Simulation summary

compound & symmetry & case & measured & functional & remark & result \\
\hline
trigonal Rb$_3$ClBr$_2$ & P$\bar{3}$m1 & - & - & TPSS & - & CBM effective mass 0.41 m_0 \\
triclinic C$_{10}$H$_4$Cl$_5$NO$_2$S & P$\bar{1}$ & -2% uniaxial strain along [001] & unstrained C10H4Cl5NO2S (P-1): volume 15.86 Å³/atom (294 K, diffraction) & rVV10 & - & mean atomic volume 14.8 Å³/atom \\
tetragonal Sr$_2$RuPt$_3$Si$_4$ & P$\bar{4}$m2 & - & - & r2SCAN & - & c$_{33}$ 167.1 GPa; c$_{44}$ 70.80 GPa; Poisson's ratio (Voigt–Reuss–Hill average) 0.287; longitudinal wave velocity of the polycrystalline aggregate 4.838 km s⁻¹; polycrystalline shear wave velocity 2.647 km s⁻¹; elastic Debye temperature θ$_D$ 334.9 K \\
hexagonal Hf$_2$Rh$_2$GaAl & P$\bar{6}$m2 & - & - & HSE06 & - & lowest ω$_{opt}$(Γ) (< 0 if imaginary) -49.40 cm⁻¹ \\
monoclinic SbAs$_5$S$_3$Se$_6$ & Cm & - & - & rev-vdW-DF2 & doubtful: the gap is so narrow that the bands may be inverted & CBM effective mass 0.12 m_0 \\
orthorhombic Ga$_4$AlAs$_3$Sb$_2$ & Imm2 & +0.75% biaxial strain in the (100) plane & - & HSE06 & - & calculated lowest direct band-gap energy E$_{dir}$ 0.882 eV; elastic strain energy 1.220 meV/atom; mean in-plane stress (negative in compression) 1.057 GPa \\
Cu2Ag7 & P-31m & at 12 GPa & - & PBEsol & - & N(E) within ~0.2 eV of E$_F$ 0.231 states/eV per atom \\
trigonal Rh$_2$Pd & P$\bar{3}$m1 & - & - & LDA & - & N(E) within ~0.2 eV of E$_F$ 1.633 states/eV per atom; mean carrier speed at the Fermi energy 3.581 10⁵ m/s \\
rock-salt ZrN & - & - & volume 11.99 Å³/atom (diffraction) & PBEsol & - & mean atomic volume 11.8 Å³/atom \\
hexagonal MgZnSe$_2$ & P$\bar{6}$m2 & - & - & LDA & - & K$_0$ 63 GPa \\
trigonal Ag$_7$Ni$_2$Sn$_3$ & P3m1 & - & - & PBEsol & - & formation energy from the elements 0.17 eV/atom \\
trigonal WMoCo & P3m1 & - & - & mBEEF & - & N(E) within ~0.2 eV of E$_F$ 0.675 states/eV per atom; mean carrier speed at the Fermi energy 5.050 10⁵ m/s; DOS spin polarization near E$_F$ 5.40 %; maximum local spin moment 1.673 Bohr magnetons \\
monoclinic Cd$_4$HgTe$_2$Se$_3$ & Cm & +3% biaxial strain in the (100) plane, other dimensions held & - & r2SCAN & doubtful: the gap is so narrow that the bands may be crossed or inverted & calculated lowest direct band-gap energy E$_{dir}$ 0.076 eV \\
rhombohedral MgBi$_2$Te$_4$ & R$\bar{3}$m & - & - & LDA & - & hole effective mass (harmonic mean over directions) 0.329 m_0 \\
tetragonal TiV$_5$Cr$_2$ & I4/mmm & - & - & PBEsol & - & mean atomic volume 12.8 Å³/atom \\
monoclinic Ca$_4$H$_6$BrCl & C2/m & - & - & PBEsol & - & mean atomic volume 14.0 Å³/atom \\